Simulation summary

[r²SCAN] NaMgP (P4/nmm): Fröhlich electron–LO-phonon coupling constant α for the conduction band = 1.41, Eb of the large electron polaron = 41.4 meV, Fröhlich αh = 2.42, large-polaron binding energy Ep (holes) = 71.6 meV, average energy of the polar LO modes = 28 meV, ε∞ (polaron model input) = 5.92
[r²SCAN] trigonal ZrVO₃(PO₄) (P3̄, No. 147): volume = 17 Å3/atom
[r2SCAN+rVV10] hexagonal Pr₂PtSi₃ (P6/mmm, No. 191): ΔEf = -1.1 eV atom⁻¹
[r²SCAN] hexagonal ThPa₃Co₄Sn₄ (P6̄2m, No. 189): ΔEf = -0.3 eV atom⁻¹
[r²SCAN] scheelite-type silver perrhenate: electronic contribution to the dielectric constant from r2SCAN = 4.27
[r²SCAN] cubic lead magnesium tungstate: net spin moment = 0.0 Bohr magnetons per atom
[r2SCAN+rVV10] triclinic Li₂Si₆O₁₃ (P1̄, No. 2): frequency of the softest optical mode at the Brillouin-zone center = 41 cm^-1, highest phonon frequency at Γ with the non-analytical term correction = 1229 cm^-1
[r²SCAN] cubic HfTaRe₂ (Fm3̄m, No. 225): phonon-limited resistivity at room temperature along the most conductive direction (r2SCAN) = 5.86 μΩ·cm, resistivity anisotropy ρ_max/ρ_min (r2SCAN) = 1, phonon-limited resistivity at 77 K from the Ziman formula (r2SCAN) = 0.87 μΩ·cm, temperature coefficient of the phonon-limited resistivity at room temperature in r2SCAN = 0.362 % per K, Drude relaxation time at room temperature (r2SCAN) = 18.4 fs, ħω_p (r²SCAN) = 6.74 eV
[r²SCAN] orthorhombic lutetium monosilicide (Cmcm, No. 63): net spin moment = 0.0 Bohr magnetons per atom
[PBEsol] ScAlGe (Cmcm): ΔEf = -0.6 eV atom⁻¹
[r²SCAN] Y9Ru2Cu4 (P-1): volume = 24 Å3/atom
[r²SCAN] hexagonal Ta₂WAlC₂ (P6₃/mmc, No. 194): ρ_calc = 12.71 g/cc, cohesion energy = 7.41 eV atom⁻¹, density of states at the Fermi energy = 0.469 per eV per atom
[LDA] AuCu3-type YPt₃, compare: elements: LDA equilibrium volume = 16.39 Å3/atom, E_f (LDA) = -1.024 eV atom⁻¹; vs lab value: volume 16.84 Å³/atom (diffraction), formation enthalpy -347.6 kJ/mol, or -0.9007 eV/atom (direct synthesis calorimetry)
[r2SCAN+rVV10] monoclinic LiSc(CN₂)₂ (P2/m, No. 10): volume = 11 Å3/atom
[r²SCAN] rhombohedral NaLi₂GaF₆ (R3, No. 146): high-frequency dielectric constant ε∞ = 2.01, frequency of the softest optical mode at the Brillouin-zone center = 109 cm^-1, highest phonon frequency at Γ with the non-analytical term correction = 592 cm^-1, mean wavenumber of the polar vibrational modes = 182 cm^-1
[r2SCAN+rVV10] hexagonal Zr₂N₂Po (P6₃/mmc, No. 194): width of the transparency window above the lowest plasmon = 0.06 eV, width of the photon-energy interval showing hyperbolic behaviour = 0.61 eV, metric chroma (C*) = 3, lightness L* = 63, red–green coordinate a* = -2, colour coordinate b* = -2